Simulation summary

K2FeAlO4 [I-4] | r2SCAN+U | largest site-resolved magnetic moment 3.79 Bohr magnetons | saturation magnetization 0.00 T | FM stabilisation energy against the most favourable competing order -3 meV per magnetic atom
CdGeN2 [Pna21] | r2SCANh | mean atomic volume 13.0 Å³/atom
Li2AgAuS2 [#12] | r2SCANh | formation enthalpy -0.79 eV/atom
Lu2CrTaO7 [#91] | r2SCAN+U | formation enthalpy -3.39 eV/atom
KBiS2 [R-3m] | r2SCAN+rVV10 | mass per unit volume 4.83 g/cm³ | energy above the lowest-energy combination of other phases -74 meV per atom | E_coh per atom 3.36 eV/atom
witherite (BaCO3) [Pnma] | HSE06 | calculated minimum vertical gap between the valence and conduction bands 6.29 eV | calculated Eg (with SOC) 6.29 eV | mass per unit volume 4.25 g/cm³ | energy above the lowest-energy combination of other phases -400 meV per atom [experiment: density 4.3 g/cm³ (288 K)]
BaMgZnP2 [P3m1], carriers: electrons | PBEsol, with HSE06's band energies | acoustic-mode share of the resistance to electron transport, to the nearest 5 percent 15 % | DOS effective mass m*d of electrons with HSE06 band energies 1.31 mₑ
manganese monotelluride (MnTe) [#216] | Meep, on r2SCAN with the gap of HSE06 | wire-grid PER at 193 nm 36.2 dB | wire-grid polarizer transmittance at 193 nm 25 %
Ba2LaAs2Cl [#164] | PBEsol | mass per unit volume 5.09 g/cm³ | energy above the lowest-energy combination of other phases 19 meV per atom
B2 RuAl [Pm-3m] | r2SCAN, from the Fermi surface | mean intraband plasma frequency 8.03 eV
BaMnAlF7 [#15] | r2SCAN+U (remark: without LO-TO splitting) | top zone-centre optical mode 653 cm⁻¹
Y4C3Br4 [#10] | r2SCAN+D4 | mass per unit volume 4.67 g/cm³ | energy above the lowest-energy combination of other phases 52 meV per atom | N(EF) 0.36 per eV per atom
Ba2AuP [#225] | r2SCAN+rVV10 | formation enthalpy -1.06 eV/atom
wolframite nickel tungsten oxide | r2SCAN+U | largest site-resolved magnetic moment 1.70 Bohr magnetons | saturation magnetization 0.00 T | FM stabilisation energy against the most favourable competing order -8 meV per magnetic atom [experiment: ordered moment 2.25 μB (for Ni, by neutron diffraction, on a single crystal)]
Mn2GaAlSi2 [P4mm] | HSEsol | calculated VBM–CBM gap 1.55 eV
Bi2Se2S [#62] | r2SCAN+rVV10 | mean free path above which phonons carry half of the heat at room temperature (Boltzmann transport, r²SCAN) 13.5 nm | isotopically pure average lattice thermal conductivity at room temperature (r2SCAN, BTE) 0.99 W/(m K) | τ_4ph⁻¹/τ_tot⁻¹ for heat-carrying modes (r2SCAN-BTE, T = 300 K) 8.9 % | phonon thermal conductivity κph in the direction where it is highest, from the Boltzmann equation with r2SCAN at room temperature 1.61 W/(m K)